Calculated properties

DFT (PBEsol) gives Sr3Sc4O9 (space group R3) a formation energy of -3.4 eV per atom.
GFN1-xTB (tight binding) predicts that tetragonal Nb₈Rh (space group I4/mmm) has a volume of 18 Å³ per atom.
PET-OMAD-S (machine-learned potential) gives hexagonal Pd₂Sc₃Sn₄ (space group P6̄) (remark: without LO-TO splitting) a highest zone-center phonon of 198 cm⁻¹.
DFT (PBEsol) gives rhombohedral barium hexafluoroiridate(IV) (space group R3̄m) a formation energy of -2.4 eV per atom.
WC predicts that tetragonal HfSbY (space group P4/nmm) has an elastic constant C33 of 170.4 GPa, an elastic constant C44 of 43.65 GPa, a Poisson's ratio (Hill average) of 0.300, a longitudinal speed of sound in a polycrystal of 4.165 km/s, a transverse speed of sound in a polycrystal of 2.224 km/s and an elastic Debye temperature of 255.2 K.
r2SCAN meta-GGA gives trigonal GaIn₄N₆Y (space group P3) a density of 6.390 g/cm³, a mean distance to the nearest neighbour of 2.088 Å, a lattice constant a of 6.137 Å, a lattice constant c of 5.592 Å and a mean distance from the Y site to its 4 nearest neighbours of 2.274 Å.
HSE06 hybrid DFT gives BaSrFe2O6 (space group P4/mmm) (+2.25% shear strain between [001] and [100]) a theoretical band gap of 0.0 eV.
OFR2 predicts that trigonal AsIn₆P₃Sb₂ (space group P3m1) (uniaxial strain ε = +2% along [0001]) has an energy relative to the unstrained cell of 3.787 meV/atom and a uniaxial stress, positive in tension of 1.730 GPa.
vdW-DF2 gives orthorhombic CoPt₂ (space group Immm) (parallel spin configuration) a volume of 16 Å³ per atom.
r2SCAN meta-GGA predicts that orthorhombic CaO₃Zn₂ (space group Immm) has a volume of 11 Å³ per atom.
SevenNet-l3i5 (machine-learned potential) gives rhombohedral Cs₃F₃O₃Te (space group R3) a volume of 22 Å³ per atom.
SevenNet-0 (machine-learned potential) gives orthorhombic FeMn₅ (space group Amm2) (remark: without LO-TO splitting) a highest zone-center phonon of 336 cm⁻¹.
HSE06 hybrid DFT gives monoclinic FeSbTe (space group P2₁/c) (uniaxial strain ε = +1.5% along [100]) a lattice constant a of 6.528 Å, a lattice constant b of 6.333 Å, a lattice constant c of 6.459 Å, a density of 8.421 g/cm³, a mean distance to the nearest neighbour of 2.506 Å and a shortest distance from Fe to its first shell of neighbours of 2.463 Å. When unstrained FeSbTe (arsenopyrite type, P21/c) is measured, the density is 7.97 g/cm³ (298 K, X-ray density).
rev-vdW-DF2 predicts that SO3 (space group P21/c) (+2% biaxial strain in the (001) plane) has a volume of 13 Å³ per atom. When unstrained SO3 (P21/c) is measured, the volume is 13.78 Å³/atom (diffraction).
rVV10 gives hexagonal indium monoselenide (space group P6₃mc) a bulk modulus of 28 GPa. When InSe (3-layer polytype, R3m) is measured, the bulk modulus is 24 GPa (single crystal, single-crystal X-ray diffraction under pressure).
r2SCAN+SOC gives rhombohedral Ga₂Nb₃Ru₃ (space group R3m) a density of states within about 0.2 eV of the Fermi level of 0.681 states/eV per atom.